{"compound": "dhcp Al", "space_group": "P63/mmc", "method": "MEAM (force field)", "Debye temperature ΘD from the average sound velocity [K]": 443.2, "experiment": "Al (Fm-3m): Debye temperature 395 K (from electrical resistivity)"}
{"compound": "LaMn2Si2", "space_group": "#139", "method": "DFT (r2SCAN)", "magnetization M [Bohr magnetons per atom]": 0.82, "experiment": "saturation moment per atom 0.616 μB (ThCr2Si2 type, powder, 4.2 K, at 20 kOe, Faraday method)"}
{"compound": "Rb2Ca2AsSb", "space_group": "#99", "system": "+1.5% (001) biaxial strain, out-of-plane dimension fixed", "method": "DFT (PBEsol)", "remark": "without LO-TO splitting", "top zone-centre optical mode [cm^-1]": 201}
{"compound": "HfTiGe2O8", "space_group": "#6", "system": "+2.4% strain along [010], no Poisson relaxation", "method": "DFT (PBEsol)", "mean distance to the closest neighbouring atom [angstrom]": 1.822, "shortest O–neighbor distance in the first coordination shell [angstrom]": 1.751, "longest O–neighbour distance in the first coordination sphere [angstrom]": 2.412}
{"compound": "Fe8Co7Ni", "space_group": "P4/mmm", "system": "-3% biaxial strain in the (001) plane, other dimensions held", "method": "EAM (force field)", "E(ε) − E(0) [meV atom⁻¹]": 25.40, "average of the two in-plane principal stresses (tension taken as positive) [GPa]": -12.67}
{"compound": "D03 triiron aluminide", "method": "WC", "electronic density of states near the Fermi level (within about 0.2 eV) [states/eV per atom]": 0.898, "average band velocity magnitude at EF [10⁵ m/s]": 2.464, "spin polarization P close to the Fermi level [%]": -43.79, "max. atomic spin moment ms [Bohr magnetons]": 2.376, "experiment": "ordered moment 2.14 μB (D03, for Fe, the other Fe site, not Fe1)"}
{"compound": "rutile tin(IV) oxide", "space_group": "#136", "system": "(001) plane strained biaxially by +2%", "method": "MACE-MPA-0+D3(BJ) (machine-learned potential)", "E(ε) − E(0) [meV atom⁻¹]": 8.218, "average of the two in-plane principal stresses (tension taken as positive) [GPa]": 5.204}
{"compound": "GaIn2AsSb2", "space_group": "#44", "method": "PET-OMAD-S+D3(BJ) (machine-learned potential)", "min. optical phonon freq. at Γ (imag. as negative) [cm^-1]": 36.28}
{"compound": "Ag2Cu2PF", "space_group": "#99", "system": "pressurized to 20 GPa", "method": "DFT (r2SCAN)", "electronic density of states near the Fermi level (within about 0.2 eV) [states/eV per atom]": 0.205}
{"compound": "Mn2OSe", "space_group": "P-4m2", "system": "+1% biaxial strain in the (001) plane", "method": "DFT (PBEsol)", "max. atomic spin moment ms [Bohr magnetons]": 3.284, "E(ε) − E(0) [meV atom⁻¹]": 0.955, "average of the two in-plane principal stresses (tension taken as positive) [GPa]": 1.034}
{"compound": "SrCa2Cu3O6", "space_group": "Cmmm", "method": "MACE-MPA-0 (machine-learned potential)", "remark": "without LO-TO splitting", "top zone-centre optical mode [cm^-1]": 540}
{"compound": "BaSrFe4", "space_group": "#20", "method": "DFT (PBE)", "E_form [eV/atom]": 0.59}
{"compound": "chromium(III) tantalate (CrTaO4)", "space_group": "#65", "system": "(001) plane strained biaxially by -3%", "method": "hybrid DFT (HSE06)", "magnetization M [Bohr magnetons per atom]": 0.50}
{"compound": "Al8AsP3Sb4", "space_group": "R3m", "system": "+3% uniaxial strain along [11-20]", "method": "DFT (PBEsol)", "unit-cell parameter a [angstrom]": 8.253, "lattice parameter c [angstrom]": 20.21, "mass density [g/cm^3]": 3.569, "mean distance to the closest neighbouring atom [angstrom]": 2.465, "shortest P–neighbor distance in the first coordination shell [angstrom]": 2.381, "longest P–neighbour distance in the first coordination sphere [angstrom]": 2.512}
{"compound": "AgNiAsCl", "space_group": "#160", "system": "pressurized to 20 GPa", "method": "DFT (PBEsol)", "unit-cell parameter a [angstrom]": 2.980, "lattice parameter c [angstrom]": 22.50, "mass density [g/cm^3]": 7.975, "mean distance to the closest neighbouring atom [angstrom]": 2.317, "shortest As–neighbor distance in the first coordination shell [angstrom]": 2.261, "longest As–neighbour distance in the first coordination sphere [angstrom]": 2.385}
{"compound": "In4GaAlSb6", "space_group": "#156", "method": "PBE0", "remark": "doubtful: the step to a band edge, which was taken from another method's bands, may not hold here", "calculated E_gap [eV]": 0.70}
{"compound": "HfFeSi", "space_group": "Pnma", "method": "DFT (PBE)", "calculated band gap on the k-point mesh, which may exceed the true gap (0 if below 0.1 eV) [eV]": 0.00}
{"compound": "Y2BiSbO7", "space_group": "#74", "method": "DFT (PBE)", "remark": "doubtful", "directional harmonic mean hole mass ⟨1/mh*⟩⁻¹ [m_0]": 1.848}
{"compound": "In2GaAlN4", "space_group": "P3m1", "system": "at 12 GPa", "method": "GW (G0W0 from PBE)", "calculated Eg^dir [eV]": 1.463}
{"compound": "rocksalt carborundum", "space_group": "#225", "method": "DFT (PBE)", "remark": "doubtful: it includes the strain energy of another functional's geometry", "energy per atom referenced to the P3m1 structure [meV atom⁻¹]": 736.9}
{"compound": "CaC2-type barium dioxide", "method": "r2SCAN+rVV10", "remark": "without LO-TO splitting", "top zone-centre optical mode [cm^-1]": 914, "experiment": "highest zone-centre phonon 843 cm⁻¹ (powder, Raman)"}
{"compound": "GeSiO4", "space_group": "#44", "system": "pressurized to 7.5 GPa", "method": "DFT (r2SCAN)", "V/N [Å³ per atom]": 15.6}
{"compound": "TiWO5", "space_group": "#107", "method": "DFT (PBE)", "remark": "doubtful", "electron effective mass [m_0]": 0.39}
{"compound": "Ni2Cu3Al3", "space_group": "#12", "system": "(010) plane strained biaxially by +3%", "method": "DFT (r2SCAN)", "unit-cell parameter a [angstrom]": 8.815, "lattice parameter b [angstrom]": 3.856, "mass density [g/cm^3]": 6.387, "mean distance to the closest neighbouring atom [angstrom]": 2.410, "shortest Ni–neighbor distance in the first coordination shell [angstrom]": 2.394}
{"compound": "kappa-aluminum(III) oxide", "system": "(001) plane strained biaxially by +2%", "method": "rigid-ion Morse (force field)", "E(ε) − E(0) [meV atom⁻¹]": 9.597, "average of the two in-plane principal stresses (tension taken as positive) [GPa]": 8.657}
{"compound": "dicalcium plumbide (Ca2Pb)", "space_group": "#225", "method": "DFT (PBE)", "V/N [Å³ per atom]": 38.1}
{"compound": "Ga2NP", "space_group": "#8", "system": "under uniaxial strain of +1% in the [001] direction", "method": "PBE0", "calculated Eg^dir [eV]": 1.250}
{"compound": "BaCdFeH6", "space_group": "#216", "method": "DFT (PBEsol)", "electron effective mass [m_0]": 1.12}
{"compound": "CuCo2O2S2", "space_group": "#74", "system": "under uniaxial strain of +0.5% in the [001] direction", "method": "SevenNet-0 (machine-learned potential)", "remark": "doubtful: it relaxed to a cell whose proportions differ from the given one's by over 8%", "V/N [Å³ per atom]": 11.2}
{"compound": "GeHf3O8", "space_group": "#63", "method": "MACE-MPA-0 (machine-learned potential)", "V/N [Å³ per atom]": 12.0}
{"compound": "Hf2Zr2NbC3N2", "space_group": "#44", "system": "(100) plane strained biaxially by -3%", "method": "DFT (PBEsol)", "calculated E_gap [eV]": 0.00}
{"compound": "Al3Pt2", "space_group": "#164", "method": "r2SCAN+rVV10", "remark": "doubtful: it includes the strain energy of another functional's geometry", "E_form [eV/atom]": -1.07, "experiment": "formation enthalpy -475 kJ/mol (quoted from the de Boer and Pretorius compilations)"}